Calculated properties

Within HSE03, Mo8W2Nb (C2/m) is found to have a computed E_gap of 0.00 eV.
Within DFT-HSE06, LuYSi2O7 (C2) is found to have a computed E_gap of 6.57 eV.
FeCaSrBaO6 (P4/nmm) was studied in DFT-PBEsol, where its computed E_gap equals 0.00 eV.
MgHg3Se4 (Amm2) was studied in DFT (LDA), where its computed E_gap equals 0.00 eV.
Within DFT-r2SCAN, Cu4W3NbTi4 (P-1) (at 10 gigapascals) is found to have a computed E_gap of 0.00 eV.
As measured, unstrained Bi2Se2Te (alloy, R-3m) has a band gap of 0.25 eV (ARPES at 10-80 K). Within GW (G₀W₀@PBE), Bi2Se2Te (R3m) (biaxially strained by +3% in the (0001) plane, cell otherwise fixed) is found to have a computed E_gap of 0.69 eV.
La4O3 (I4/mmm) (biaxially strained by +1% in the (001) plane, cell otherwise fixed) was studied in optB88-vdW, where its computed E_gap equals 0.00 eV.
Experiment gives unstrained As2S3 (monoclinic, P21/c) a band gap of 2.6 eV. Within r2SCAN+D3(BJ), orpiment (As2S3) (-2% (010) biaxial strain) is found to have a computed E_gap of 2.04 eV.
Within HSE06+D3(BJ), SnSeTe (P2_1/m) is found to have a computed E_gap of 0.00 eV.
Experiment gives unstrained SnAu5 (R32) a band gap of 0 eV (a metal, no gap). SnAu5 (R32) (under +4.5% shear between [0001] and [1-100]) was studied in MS-PBEl, where its computed E_gap equals 0.00 eV.
Rh5Mn (P4/mmm) was studied in DFT-PBEsol, where its computed E_gap equals 0.00 eV.
BiScS3 (P-1) (P-1 ordering, 58% unlike pairs) was studied in SOGGA11-X, where its computed E_gap equals 3.71 eV.
Measurements on unstrained CrSi2 (C40, P6222) find a band gap of 0.35 eV (single crystal). Within DFT-HSE06, hexagonal CrSi2 (-0.75% (0001) biaxial strain) is found to have a computed E_gap of 1.42 eV.
Within DFT-HSE06, ordered TlBr0.8I0.2 (C2/m) (+3% (001) biaxial strain) is found to have a computed E_gap of 2.69 eV.
ordered Zn0.75Hg0.25Se (Pmm2) was studied in HSEsol, where its computed E_gap equals 1.44 eV.
TiV4C5 (R-3m) (at 3 gigapascals) was studied in DFT-HSE06, where its computed E_gap equals 0.00 eV.
Within PBE0-1/3, ordered In0.25Ga0.75As0.5P0.5 (Pmm2) is found to have a computed E_gap of 2.59 eV.
Experimentally, unstrained PtAl (P213) has a band gap of 0 eV (a metal, no gap). B20 PtAl (P213) (+1% uniaxial strain along [110]) was studied in DFT-r2SCAN, where its computed E_gap equals 0.00 eV.
Within PBEsol+DMFT, Cr4FeCoAl6 (Amm2) (remark: not the ground state) is found to have a computed E_gap of 0.00 eV.
In2Au4SbP (I4/mmm) was studied in DFT-HSE06, where its computed E_gap equals 0.00 eV.
Zr2Y2O7 pyrochlore (uniaxial strain ∥ [001]: +3.6%, transverse dimensions constant) was studied in HSEsol, where its computed E_gap equals 4.37 eV.
Zn3SSe2 (P3m1) was studied in DFT-HSE06, where its computed E_gap equals 2.55 eV.
Within DFT (LDA), Mo2VTe6 (C2/m) is found to have a computed E_gap of 0.00 eV.
Within DFT-HSE06, Ba2GeS3 (C2/c) is found to have a computed E_gap of 2.88 eV.
Within HSE06+D3(BJ), C4H6I2N2Zn (Cmcm) is found to have a computed E_gap of 5.06 eV.
Within HSEsol, Ti4CoIr8Al3 (P4/mmm) (at 8 GPa) is found to have a computed E_gap of 0.00 eV.
ordered Cd0.2Zn0.8O (I4/mmm) (-1% (001) biaxial strain) was studied in DFT-HSE06, where its computed E_gap equals 1.29 eV.
Within DFT-PBEsol, RbHf2Cl6 (P-31m) is found to have a computed E_gap of 0.00 eV.
CN6O (Pnma) (at 4 gigapascals) was studied in r2SCANh, where its computed E_gap equals 4.38 eV.
CoCu (R-3m) was studied in DFT-PBEsol, where its computed E_gap equals 0.00 eV.
SnGe (F-43m) was studied in AM05, where its computed E_gap equals 0.00 eV.
Ba2UMnS6 (Fm-3m) (+1.5% uniaxial strain along [110]) was studied in HISS, where its computed E_gap equals 1.16 eV.